First-principles data

compound & space group & case & theory & cell volume per atom [Å³/atom] & lab value \\
\hline
AlBP$_2$ & P$\bar{6}$m2 & under 3 GPa & PBE+D3(BJ) & 14 & - \\
stishovite (SiO2) & P42/mnm & - & r²SCAN & 8 & volume = 7.77 Å³/atom (300 K, diffraction) \\